formula & symmetry & system & functional & result & lab value \\
\hline
Li$_4$CuFe$_3$O$_8$ & No. 166 & - & r2SCAN+U & density 4.47 g/cm³ & - \\
SrCoFeO$_4$ & No. 9 & - & r2SCAN+U & volume 14.6 Å³/atom & - \\
SrHgO$_2$ & No. 193 & - & DFT (r2SCAN) & density 7.19 g/cm³; energy above competing phases 127 meV/atom; cohesive energy 3.71 eV/atom & - \\
KMn2InTe4 & I-42m & - & hybrid DFT (HSE06) & calculated least direct gap 2.51 eV & - \\
Lu$_3$CrO$_6$ & No. 206 & - & r2SCAN+U & volume 12.8 Å³/atom & - \\
brizziite (sodium metaantimonate) & - & no spin & DFT (r2SCAN) & density 4.94 g/cm³; cohesive energy 4.22 eV/atom & NaSbO3 (brizziite, R-3): density 4.95 g/cm³ (calculated from X-ray cell) \\
KUOsO$_6$ & No. 216 & - & r2SCAN+U & formation energy -2.25 eV/atom & - \\
Lu$_6$Cu$_2$Sn & No. 71 & - & DFT (r2SCAN) & calculated band gap 0.00 eV & - \\
LiVTe$_2$ & No. 164 & - & DFT (r2SCAN) & density 5.56 g/cm³; energy above competing phases 32 meV/atom; cohesive energy 3.48 eV/atom; states at Fermi level 0.79 per eV per atom & - \\
Li$_2$Pt$_3$S$_4$ & No. 71 & - & DFT (r2SCAN) & formation energy -0.82 eV/atom & - \\
Sr2Fe3O3S2 & Pbam & - & DFT (r2SCAN) & calculated band gap 0.79 eV & - \\
NiFeF$_5$ & No. 5 & - & r2SCAN+U & volume 11.5 Å³/atom & - \\
CdSe & Fm-3m & - & DFT-PBEsol & calculated band gap 0.00 eV & CdSe (phase not stated): band gap 1.74 eV (direct, approximate) \\
RhIr$_3$S$_6$ & No. 146 & compare: mixture & PBEsol against the same mixture & energy in PBEsol above the mixture of its competing phases 9 meV per atom & - \\
MgMnF$_3$ & No. 221 & - & r2SCAN+U & net magnetic moment 0.00 μB/atom & - \\
KCr$_2$F$_6$ & No. 63 & - & DFT (r2SCAN) & volume 13.6 Å³/atom & - \\
CsFeO$_2$ & No. 122 & - & PBE0 & formation energy -1.76 eV/atom & - \\
WTeO$_6$ & No. 14 & - & DFT (r2SCAN) & calculated least direct gap 2.37 eV & - \\
Cs$_2$CoSiO$_4$ & No. 36 & - & r2SCAN+U & volume 18.6 Å³/atom & volume 18.46 Å³/atom (diffraction) \\
CsRbCuSb & Ama2 & - & r2SCAN+rVV10 & volume 37.3 Å³/atom & - \\
SrP$_2$O$_3$N$_2$ & No. 8 & - & DFT-PBE & calculated least direct gap 4.89 eV & - \\
SrPb$_3$F$_8$ & No. 6 & - & PBE0 & net magnetic moment 0.00 μB/atom & - \\
lutetium orthotantalate & No. 4 & - & r2SCANh & volume 11.1 Å³/atom & LuTaO4 (P2/c): volume 11.92 Å³/atom (diffraction) \\
MgPSe3 & R-3 & - & r2SCAN+rVV10 & formation energy -0.73 eV/atom & - \\
TiW$_3$ & No. 123 & - & DFT (r2SCAN) & volume 15.8 Å³/atom & - \\
magnesium hexafluorostannate & No. 148 & - & DD-r2SCANH with spin-orbit coupling & calculated band gap 11.83 eV & - \\
MgAlSiN$_3$ & No. 9 & - & DD-r2SCANH & calculated band gap 6.57 eV & - \\
KMg$_2$AlTe$_4$ & No. 152 & - & HSEsol & calculated least direct gap 3.01 eV; calculated band gap with spin-orbit coupling 2.77 eV; density 3.82 g/cm³; energy above competing phases 38 meV/atom & - \\
RbSm(CO$_3$)$_2$ & No. 15 & - & r2SCAN+rVV10 & formation energy -2.35 eV/atom & - \\
Ta$_3$Ru & No. 223 & - & DFT (r2SCAN) & density 15.80 g/cm³; cohesive energy 7.84 eV/atom; states at Fermi level 0.64 per eV per atom & - \\
Au2InAlSe4 & I222 & - & r2SCAN+rVV10 & formation energy -0.53 eV/atom & - \\
LiTlCoS$_2$ & No. 14 & - & DFT (r2SCAN) & volume 20.8 Å³/atom & - \\